DFT results

| Crystal | Space group | Case | experiment | Method | Remark | Maximum zone-center phonon frequency (no LO-TO splitting) [cm^-1] |
|---|---|---|---|---|---|---|
| wurtzite aluminum antimonide | P6_3mc | - | AlSb (F-43m): highest zone-centre phonon 319 cm⁻¹ (infrared reststrahlen reflectivity) | PBE+D3 | without LO-TO splitting | 321 |
| Bi4NO4I | C2/m | - | - | MACE-MPA-0 (machine-learned potential) | without LO-TO splitting | 485 |
| NaAuClBr | R3m | - | - | DFT (PBE) | without LO-TO splitting | 214 |
| MgZnAg6 | P4/mmm | - | - | PET-OMAD-S (machine-learned potential) | without LO-TO splitting | 233 |
| Bi2AlGa | P-4m2 | -2% uniaxial deformation along [001] | - | DFT-LDA | without LO-TO splitting | 306 |
| Au2LiKS2 | Amm2 | - | - | PET-MAD-S 1.6+D3(BJ) (machine-learned potential) | without LO-TO splitting | 338 |
| BiTlCl4 | Cmmm | - | - | PET-OMAD-S (machine-learned potential) | without LO-TO splitting | 252 |
| InBNP | P3m1 | - | - | r2SCAN meta-GGA | without LO-TO splitting | 913 |
| Sn2GeSi | P-4m2 | under biaxial strain of -1.5% in the (001) plane | - | PBE+D3 | doubtful: the k-mesh, or the interpolation on it, may be too coarse; without LO-TO splitting | 324 |
| Cu3Mg2CdSb4 | P-42m | - | - | RPBE | without LO-TO splitting | 226 |
| ScGeSbTe4 | I-4m2 | - | - | PET-OMat-S (machine-learned potential) | without LO-TO splitting | 178 |
| Cu3Ni | I4/mmm | - | - | EAM (force field) | without LO-TO splitting | 289 |
| magnesium arsenide (Mg3As2) | P-3m1 | same cell size and shape as Mg3Sb2 | - | r2SCAN meta-GGA | without LO-TO splitting | 233 |
| Zr2SnBaO6 | Pmm2 | - | - | SevenNet-0 (machine-learned potential) | without LO-TO splitting | 637 |
| 2H β-gallium selenide | - | ε_biax = +2.4% in the (0001) plane, all other strains zero | unstrained GaSe (hexagonal layered (beta), P63/mmc): highest zone-centre phonon 306.4 cm⁻¹ (single crystal, Raman scattering) | PET-MAD-S 1.6+D3(BJ) (machine-learned potential) | without LO-TO splitting | 294 |
| NiAl2 | Immm | -2.4% biaxial strain in the (001) plane | - | DFT (PBE) | without LO-TO splitting | 430 |